Formula, Symmetry, System, experimental value, Theory, Remark, Result
CoW, Pmma, -, -, PET-OMat-S (machine-learned potential), -, volume 13.2 Å³ per atom
AgCu2Cl3, I-4m2, -, -, PBEsol, doubtful: the gap is so narrow that the bands may be inverted, electron effective mass 0.16 electron masses
Hf2ZrTiO8, Pm, -1.6% [010] uniaxial strain, -, PBEsol, -, "energy relative to the unstrained cell 2.119 meV/atom; uniaxial stress, positive in tension -3.582 GPa"
IrCo2, P3m1, under biaxial strain of -3% in the (0001) plane, -, PBE, -, "density of states within about 0.4 eV of the Fermi level 1.131 states/eV per atom; largest spin moment on one atom 1.677 μB; energy relative to the unstrained cell 42.68 meV/atom; mean in-plane stress, positive in tension -19.65 GPa"
Sr4V3O10, I4/mmm, under biaxial strain of -0.5% in the (001) plane, -, PBE, -, magnetic moment 0.04 μB per atom
Ga2AlP2As, Imm2, -, -, GFN1-xTB (tight binding), -, bulk modulus 65 GPa
LaTaO4, P-4m2, -, LaTaO4 (Cmc21): volume = 13.63 Å³/atom (diffraction), CHGNet 0.3.0 (machine-learned potential), -, volume 12.7 Å³ per atom
RuSi2, Fm-3m, -, -, LDA, -, volume 14.6 Å³ per atom
Ni4BC, I422, -, -, LDA (VWN), -, density of states within about 0.2 eV of the Fermi level 0.540 states/eV per atom
Ga3Al2P2Sb3, R3m, -, -, PET-OMAD-S (machine-learned potential), -, lowest optical phonon at the zone centre (negative if imaginary) 33.35 cm⁻¹
MnVO2S2, Pm, at 12 GPa, -, r2SCAN, -, density of states within about 0.2 eV of the Fermi level 0.329 states/eV per atom; spin polarisation near the Fermi level 32.18 %; largest spin moment on one atom 2.928 μB
Sn3SiS8, P-3m1, -, -, PBE+D3(BJ), -, electron effective mass 0.50 electron masses
InAuSb2, P-4m2, -, -, revPBE, doubtful: it includes the strain energy of another functional's geometry, formation energy 0.00 eV per atom
Pb3ZrTi2O9, Cmmm, -, -, LDA+U, doubtful, electron effective mass 0.74 electron masses
HfMoO5, Pm, -, -, PBEsol, -, volume 13.4 Å³ per atom
TiMoSi2, Pmm2, -, -, PBE, doubtful: it includes the strain energy of another functional's geometry, formation energy -0.38 eV per atom
VMoN2, P4/mmm, -, -, PBEsol, -, density of states within about 0.2 eV of the Fermi level 0.816 states/eV per atom; mean Fermi velocity 3.925 10⁵ m/s; spin polarisation near the Fermi level 8.37 %
CaCdZnS3, P3m1, -, -, PBE, -, volume 25.7 Å³ per atom
BaAl2HfO6, R32, lattice fixed to that of BaAl2TiO6, -, PBEsol, -, lowest optical phonon at the zone centre (negative if imaginary) -242.2 cm⁻¹
MgCd2S2Se, P3m1, -, -, GW (G0W0@PBE), -, calculated band gap 1.95 eV
MgAs2O6, P42/mnm, -, -, PBEsol, -, electron effective mass 0.27 electron masses
BaMn4O8, R-3m, -, -, MS2, doubtful: it includes the strain energy of another functional's geometry, formation energy -2.26 eV per atom
CsSn2Br5, I4/mcm, -, volume = 34.36 Å³/atom (diffraction), PET-OMAD-S (machine-learned potential), -, volume 32.9 Å³ per atom
In3Al3N4Sb2, P3m1, -, -, r2SCAN, -, density 5.514 g/cm³; mean distance to the nearest neighbour 2.228 Å; lattice constant a 3.423 Å; lattice constant c 21.52 Å; mean distance from the Sb site to its 4 nearest neighbours 2.991 Å